Calculated properties

| compound | symmetry | case | theory | remark | result | experimental value |
|---|---|---|---|---|---|---|
| FeZrCl6 | P-31c | - | r2SCAN+U+rVV10 | - | volume 25 Å³/atom | volume = 25.20 Å³/atom (diffraction) |
| intermetallic YPd | Cmcm | - | r2SCAN | - | plasma energy in r2SCAN 4.77 eV; resistivity at 300 K of a square wire 8 nm wide in r2SCAN 19.0 μΩ cm; phonon-limited resistivity at 77 K by Ziman's formula in r2SCAN 3.07 μΩ cm; Drude lifetime of the electrons at 300 K in r2SCAN 13.8 fs; rise of the phonon-limited resistivity with temperature at 300 K in r2SCAN 0.347 % per K; ratio of the highest to the lowest resistivity by direction in r2SCAN 2.50 | - |
| ZnHfN2 (zinc hafnium nitride) | Pna21 | - | r2SCAN | - | shear modulus 51 GPa; Young's modulus 137 GPa | - |
| intermetallic Fe4Zn | R-3m | - | r2SCAN | - | volume 12 Å³/atom | - |
| 2H-CuYO2 | - | - | r2SCAN+U+rVV10 | - | volume 15 Å³/atom | - |
| spinel Ni2GeO4 | - | - | r2SCAN+U | - | free path beyond which half of the heat is carried at 300 K by the Boltzmann equation in r2SCAN+U 183.3 nm; share of the heat-carrying phonons' scattering that is by four-phonon collisions at 300 K by the Boltzmann equation in r2SCAN+U 3.0 %; share of the lattice thermal conductivity in r2SCAN+U at 300 K that is left in grains of 50 nm 31.5 % | - |
| AgMgGaSe3 (silver magnesium gallium selenide) | Cm | V(Se) defect | the study of a defect (r2SCAN, against HSE06's band edges) | - | defect's formation energy in mid-gap, under the growth that favours it 1.38 eV | - |
| intermetallic Sc2RhAl | P4/mmm | - | r2SCAN | - | shear modulus 40 GPa; Young's modulus 106 GPa | - |
| intermetallic Tb2Fe5Co12 | R-3m | - | r2SCAN | 4f moments left out | largest atomic moment 2.88 μB; magnetisation 1.56 T; size of the spin polarisation at Fermi level 63 %; lead of parallel spins over the best other order 121 meV per magnetic atom | - |
| ZnAl2Se4 | I-4 | - | ensemble Monte Carlo (on r2SCAN's valleys corrected by HSE06) | - | fall of the electrons' velocity between the field of its maximum and twice that field 17 %; maximum drift velocity of electrons 1.48 10⁷ cm/s; field at which electrons reach 90% of their maximum velocity 43 kV/cm; electron mobility along the field by Monte Carlo 490 cm²/(V s); mean energy of electrons at 100 kV/cm 0.301 eV; mean velocity of electrons over their first 50 nm at 100 kV/cm 1.92 10⁷ cm/s | - |
| GaCuTeS | I212121 | temperature: 600, bands: hse06, carriers: holes, doping: 19 | r2SCAN's bands fitted to HSE06's (with spin-orbit coupling) | - | band gap of the bands used, in HSE06 with spin-orbit coupling 1.22 eV | - |
| TiZn2Ge (titanium zinc germanide) | P4/mmm | - | r2SCAN | - | density 7.10 g/cm³; energy above competing phases 25 meV/atom; cohesive energy 3.18 eV/atom; states at Fermi level 0.28 per eV per atom | - |